formula  symmetry  system  experiment  theory  remark  result
rock-salt PbSe  Fm-3m  -  band gap = 0.26 eV (NaCl type, at L)  hybrid DFT (HSE06)  -  computed band gap 0.83 eV
antiperovskite Ca₃NSb  -  biaxially strained by -3% in the (111) plane  unstrained Ca3NSb (Pm-3m): volume = 22.87 Å³/atom (diffraction)  PBE+D4  -  volume 21.7 Å³ per atom
cuprite Cu₂O  -  under uniaxial strain of +0.5% in the [001] direction  unstrained Cu2O (Pn-3m): volume = 12.97 Å³/atom (diffraction)  DFT (r2SCAN)  -  volume 12.9 Å³ per atom
ordered CdSe₀.₅Te₀.₅  R3m  -  -  PET-OMAD-S (machine-learned potential)  without LO-TO splitting  highest-frequency Γ mode without LO–TO splitting 173 cm^-1
Ti2Ga  P63/mmc  -  a = 4.51 Å (NiAs type)  DFT (PBEsol)  -  length of lattice vector a 4.475 angstrom; c 5.387 angstrom; density 5.882 g/cm^3; nearest-neighbor distance averaged over all atoms 2.620 angstrom
fcc Ca  -  biaxially strained by -3% in the (001) plane  unstrained Ca (fcc, Fm-3m): resistivity = 3.43 μΩ cm (273 K)  DFT (r2SCAN)  -  intrinsic resistivity at 300 K 6.8 micro-ohm cm
AlWCN  P3m1  -  -  DFT (PBEsol)  -  bulk modulus B0 221 GPa
Li2 O2 Pd1  Immm  under uniaxial strain of -0.75% in the [010] direction  -  MACE-MPA-0 (machine-learned potential)  -  strain energy 0.220 meV/atom; uniaxial tensile stress (negative in compression) -0.868 GPa
fluorite CaF₂  -  biaxially strained by -1% in the (001) plane  unstrained CaF2 (Fm-3m): volume = 13.50 Å³/atom (100 K, diffraction)  PET-OMat-S (machine-learned potential)  -  volume 13.8 Å³ per atom
KTaO3  Pm-3m  +2% biaxial strain in the (001) plane, other dimensions held  -  DFT (r2SCAN)  -  nearest-neighbor distance averaged over all atoms 2.185 angstrom; shortest O–neighbor distance in the first coordination shell 1.998 angstrom; maximum first-shell O–neighbour separation r_max 2.038 angstrom
Hf2ZrC3  P-3m1  -  -  optB88-vdW  -  D(E) averaged from about 0.2 eV below to about 0.2 eV above EF 0.141 states/eV per atom
Ga1 P1 Pt5  P4/mmm  -  -  DFT (PBEsol)  -  D(E) averaged from about 0.2 eV below to about 0.2 eV above EF 0.152 states/eV per atom; isotropic shear modulus μ (Hill approximation) 76.95 GPa; VRH Young's modulus 209.1 GPa; C11 324.9 GPa; C12 242.3 GPa; C13 179.3 GPa
Lu1 Tl3  Pm3̄m  -  -  DFT (PBEsol)  -  isotropic aggregate VP 2.456 km s⁻¹; polycrystalline transverse sound velocity 1.133 km s⁻¹; Debye temperature derived from elastic moduli 129.9 K
rock-salt MgSe  -  -  MgSe (zinc blende, F-43m): band gap = 4.05 eV (300 K)  GW (G0W0 from PBE)  -  computed lowest direct band-gap energy E_dir 3.934 eV
Al1 Ga1 N3 Sc1  P3m1  -  -  DFT (PBEsol)  -  Debye temperature derived from elastic moduli 807.0 K
C15 HfW₂  Fd3̄m  under uniaxial strain of +0.5% in the [111] direction  unstrained HfW2 (Fd-3m): volume = 18.16 Å³/atom (diffraction)  DFT (PBEsol)  -  volume 17.9 Å³ per atom
Al  Fm3̄m  under uniaxial strain of -1% in the [001] direction  -  DFT (PBEsol)  -  (ρλ)_ab 5.036 10⁻¹⁶ Ω m²; ρ0 × λ (∥ c) 5.185 10⁻¹⁶ Ω m²; strain energy 0.711 meV/atom; uniaxial tensile stress (negative in compression) -1.378 GPa
As1 Lu2 O8 V1  I4̄m2  -  -  DFT (PBEsol)  -  polycrystalline transverse sound velocity 2.994 km s⁻¹; Debye temperature derived from elastic moduli 428.1 K; hole effective mass (harmonic mean over directions) 5.658 m_e
δ-AuSn  P6₃/mmc  biaxially strained by -1.6% in the (112̄0) plane  unstrained AuSn (P63/mmc): resistivity = 11.1 μΩ cm (298 K)  DFT (PBEsol)  -  intrinsic resistivity at 300 K 11.4 micro-ohm cm
delafossite YCuO₂  R3̄m  -  -  DFT (r2SCAN)  -  computed lowest direct band-gap energy E_dir 2.981 eV
Al1 B3 N4  P3m1  -  -  DFT (PBEsol)  -  lowest zone-centre optic mode frequency (negative when imaginary) 196.8 cm^-1; lattice thermal conductivity (κxx + κyy + κzz)/3 at 300 K 168.3 W/m·K; 300 K lattice thermal conductivity (LTC) transverse to the c axis 203.7 W/m·K; κL along the c axis at 300 K 97.59 W/m·K; direction-averaged lattice contribution to the thermal conductivity at 300 K with every element isotopically pure 189.1 W/m·K
Au1 Li2 Sn1  F4̄3m  pressurized to 8 GPa  -  DFT-LDA  -  computed band gap 0.00 eV
cubic GaAs  -  -  band gap = 1.42 eV (sphalerite, 298 K)  HSE06@PBE  -  computed lowest direct band-gap energy E_dir 1.128 eV
rock-salt NaCl  Fm3̄m  pressurized to 6 GPa  NaCl (Fm-3m) at ambient pressure: bulk modulus = 24 GPa (300 K)  DFT-LDA  -  bulk modulus B0 59 GPa
layered perovskite Sr₂TiO₄  -  pressurized to 4 GPa  Sr2TiO4 (I4/mmm) at ambient pressure: volume = 13.58 Å³/atom (diffraction)  rigid-ion Morse (force field)  -  volume 13.4 Å³ per atom
Li3Sb  Fm-3m  +1.8% shear strain between [001] and [110]  -  DFT (r2SCAN)  -  nearest-neighbor distance averaged over all atoms 2.803 angstrom; shortest Sb–neighbor distance in the first coordination shell 2.802 angstrom; maximum first-shell Sb–neighbour separation r_max 2.856 angstrom
HgAl2S4  Fd-3m  -  HgAl2S4 (I-4): volume = 22.07 Å³/atom (diffraction)  DFT (PBEsol)  -  volume 19.4 Å³ per atom
ZrNiSn half-Heusler  -  -  Debye temperature = 398 K (from elastic constants, speeds of sound)  PET-OMAD-S (machine-learned potential)  -  isotropic aggregate VP 5.228 km s⁻¹; polycrystalline transverse sound velocity 2.954 km s⁻¹; Debye temperature derived from elastic moduli 369.0 K
cristobalite-type BAsO₄  I4̄  pressurized to 9 GPa  -  GW (G0W0 from PBE)  -  computed band gap 7.78 eV
Si1 V1 W1  F4̄3m  -  -  DFT (PBE)  -  magnetization M 0.36 μ_B/atom
Ca1 Cu1 O2  P4/mmm  -  -  DFT (r2SCAN)  -  (ρλ)_ab 12.41 10⁻¹⁶ Ω m²; ρ0 × λ (∥ c) 958.7 10⁻¹⁶ Ω m²
B1 In1 N2  P4̄m2  biaxially strained by +0.5% in the (110) plane  -  GW (G0W0 from PBE)  -  computed band gap 1.51 eV